Simulation summary

Compound & Space group & Case & experimental value & Theory & Remark & Result \\
\hline
ZrTa2S2Se4 & P3m1 & - & - & r²SCAN+rVV10 & - & mean density of states in a window of roughly ±0.2 eV centred on EF 0.645 states/eV per atom \\
SmAgTe2 & R-3m & - & - & PBEsol & - & ΔHf -0.8 eV/atom \\
Co3PtGe4 & C2/m & - & - & LDA & doubtful: it includes the strain energy of another functional's geometry & ΔHf -0.3 eV/atom \\
KNp2Te6 & Immm & +3% biaxial strain in the (001) plane & - & r2SCAN & - & mean density of states in a window of roughly ±0.2 eV centred on EF 0.492 states/eV per atom; degree of spin polarisation around EF 99.85 %; largest atomic spin magnetic moment 3.608 μB; elastic strain energy 10.27 meV/atom; direction-averaged in-plane stress σip (positive for tension) 1.518 GPa \\
C7H7FN2S & P-1 & at 2 GPa & - & HSE06+D3 & - & calculated band gap 4.2 eV \\
VFe3PtNi & Pmm2 & at 2.5 GPa & - & r2SCAN & doubtful & calculated band gap 0.0 eV \\
ZnAg7 & Fm-3m & - & - & PBEsol & - & ΔHf 0.0 eV/atom \\
TaNbI6Br2 & C2 & -0.75% uniaxial strain along [010] & - & MN12-SX & - & calculated smallest direct gap 1.007 eV \\
Ta4IrCu3 & Pmmm & +2.25% uniaxial strain along [010], other dimensions held & - & optB86b-vdW & - & mean density of states in a window of roughly ±0.2 eV centred on EF 0.769 states/eV per atom \\
In4Ga2P5As & P3m1 & under uniaxial strain of +4.5% in the [1-100] direction, other dimensions fixed & - & evGW0@r²SCAN & - & calculated smallest direct gap 0.643 eV \\
CsLi2AsO4 & I-42m & - & - & PBEsol & - & mean atomic volume 15 A^3/atom \\
C48H26N20 & P-1 & at 4.5 GPa & - & r²SCAN+D3(BJ) & doubtful: the gap is so narrow that the bands may be crossed or inverted & calculated band gap 0.1 eV \\
NiAs-type NbS & P63/mmc & - & volume 15.42 Å³/atom (diffraction) & LDA & - & mean atomic volume 15 A^3/atom \\
Zr2Pt2GaAl & P-6m2 & +4.5% [1-100]/[0001] shear strain & - & SG4 & - & calculated band gap 0.0 eV \\
KH2PO3S & Cm & (001) biaxial strain, ε = +1% & - & PBEsol & - & calculated smallest direct gap 4.643 eV \\
ZrRu2Si3 & I4/mmm & - & - & vdW-DF-cx & - & mean density of states in a window of roughly ±0.4 eV centred on EF 0.685 states/eV per atom \\
Cr2ZrS4 & C2/m & AFM stacking of FM (001) layers & - & vdW-DF2 & - & largest atomic spin magnetic moment 2.887 μB \\
BaLi4Sb2 & R-3m & +4.5% shear strain between [0001] and [11-20] & - & HSE06 & - & calculated band gap 0.9 eV \\
AuSe2Br6 & P-1 & at 1 GPa & - & rev-vdW-DF2 & - & mean atomic volume 29 A^3/atom \\
C2Cl4N3P & Cmcm & - & - & LDA & - & mean atomic volume 18 A^3/atom \\
HfNb3In2 & P1 & -3% (001) biaxial strain, out-of-plane dimension fixed & - & optB88-vdW & - & mean density of states in a window of roughly ±0.4 eV centred on EF 0.740 states/eV per atom \\
TiMnO4 & P2_1/c & - & - & r²SCANh & - & calculated band gap 1.9 eV \\
MnNiSe2O8 & P-3m1 & - & - & PBEsol+U & not the ground state & me* 0.39 m_e \\
Cu2HfSSe2 & C2/m & - & - & PBEsol & - & calculated band gap 0.5 eV \\